Computed values

We ran QSGW with the vertex on Cd2TeSe [P-4m2] and found that its Eg (QSGW with vertex corrections) is 1.81 eV and its lowest direct QP bandgap (QSGW incl. vertex correction) is 1.81 eV.

We ran hybrid DFT (HSE06) on ZnGaGeN3 [P2] (without spin polarization) and found that its calculated band-gap energy is 2.08 eV. In the lab, ZnGaGeN3 (alloy, P63mc) shows a band gap of 3.03 eV (diffuse reflectance).

When potassium cadmium trichloride (KCdCl3) [Pnma] is calculated with r²SCAN+rVV10, the D_calc is 3.32 g/cm^3, the formation energy with respect to competing phases is 17 meV/atom and the atomization energy per atom is 3.02 eV atom⁻¹. Experiment gives KCdCl3 (Pnma) a density of 3.33 g/cm³ (E24).

We ran DFT (r2SCAN) on PbHg3Ti4O12 [Im-3] and found that its r2SCAN high-frequency relative permittivity is 7.77.

We ran r²SCAN+rVV10 on NaDy2NbO6 [P2_1/c] and found that its enthalpy of formation is -3.36 eV atom⁻¹.

We ran DFT (r2SCAN) on Fe11Co12B6 [Fm-3m] and found that its magnetization M is 1.64 μB/atom.

When the (0001) surface of Li2InO [P-3m1] is calculated with DFT (r2SCAN), the surface energy γ is 0.14 J/m^2.

We ran DFT (r2SCAN) on Hf2Rh5PtB [P4/mmm] and found that its calculated band-gap energy is 0.00 eV.